Simulation summary

formula; space group; case; measured; theory; remark; V/N [Å³/atom]
awaruite (FeNi₃); -; -2% uniaxial deformation along [110]; unstrained FeNi3 (Pm-3m): volume 11.14 Å³/atom (diffraction); SevenNet-0 (machine-learned potential); -; 11.0
Cl₂CuK; I4̄2d; -; -; DFT (PBEsol); -; 23.3
BiIn₄P₃; P4̄3m; -; -; DFT (PBEsol); -; 28.2
Li3Cl2At; Imm2; -1.2% biaxial strain in the (001) plane; -; PET-MAD-S 1.6 (machine-learned potential); -; 24.7
C40 NbSi2; P6422; -; volume 14.60 Å³/atom (diffraction); hybrid DFT (HSE06); -; 14.4
CsH₆InLiRb; P3m1; (0001) in-plane biaxial strain of +1.6%; -; PET-MAD-S 1.6 (machine-learned potential); -; 17.7
geikielite (magnesium titanate); R3̄; (112̄0) in-plane biaxial strain of +1%; unstrained MgTiO3 (R-3): volume 10.25 Å³/atom (diffraction); DFT (LDA); -; 10.1
I₆Rb₃Y; R3̄; -; -; PET-OMat-S (machine-learned potential); -; 53.4
Cd3HgZn2Se6; Cm; -; -; DFT (PBEsol); -; 26.3
Al₂InN₃; P3m1; (101̄0) in-plane biaxial strain of +2.25%; -; PET-OMat-S (machine-learned potential); -; 12.7
ZrNbV4; F-43m; -1% uniaxial strain along [111]; -; PET-OMAD-S (machine-learned potential); -; 15.3
Ba2SrF6; Immm; -; -; MS0; -; 18.7
Ge₃SSeTe₄; P3m1; -; -; BEEF-vdW; doubtful: it relaxed to a cell whose proportions differ from the given one's by over 8%; 29.5
ordered Mg₀.₆Zn₀.₄O; C2/m; (010) in-plane biaxial strain of -0.75%; -; MACE-MPA-0 (machine-learned potential); -; 9.8
CaCu2Zn2; I4/mmm; -; -; PET-OMat-S (machine-learned potential); -; 17.9
CsCl-type calcium oxide; -; -; CaO (Fm-3m): volume 13.91 Å³/atom (diffraction); DFT (r2SCAN); -; 12.3
N₃NbTa₂; P6̄2c; -; -; HSE03+SOC; -; 11.3
H₄PdRb₂; P4₂/mnm; -; volume 20.60 Å³/atom (diffraction); optB86b-vdW; -; 20.4
Al₄Bi₄GaInP₂; Cm; -; -; DFT (r2SCAN); -; 28.6
F₆NO₂P; Cmmm; pressure: 1 GPa; -; PBEsol+D3; doubtful: it relaxed to a cell whose proportions differ from the given one's by over 8%; 10.6
Hg₂Mg₃S₆Zn; P3m1; -; -; DFT (r2SCAN); -; 23.3
LiS₄Zr₂; P2/m; -; -; MACE-MPA-0 (machine-learned potential); -; 20.8
antifluorite sodium selenide; -; -; volume 26.31 Å³/atom (diffraction); PET-OMAD-S (machine-learned potential); -; 26.0
Al₅Ga; Cmmm; -; -; DFT (r2SCAN); -; 16.1
Mg₃SSe₂; P3m1; -; -; MACE-MPA-0 (machine-learned potential); -; 25.8
BaMgO₂; P4/nmm; -; -; DFT (PBEsol); -; 14.9
BiSb₃Sc₄Te₄; I4mm; -; -; HISS; -; 27.4
BeTe₃Zn₂; P3m1; pressure: 0.5 GPa; -; DFT (r2SCAN); -; 26.4
Cu₃LiNi₈; P3̄m1; -; -; DFT (r2SCAN); -; 10.8
Ir2CuAl6; P-3m1; -; -; PET-OMAD-S (machine-learned potential); -; 16.4
ordered PbSe₀.₇₅S₁.₂₅; Cm; -; -; DFT (r2SCAN); -; 27.7
AlLa₂O₆Sc; P6̄m2; -; -; r²SCAN+D3(BJ)-ATM; -; 17.5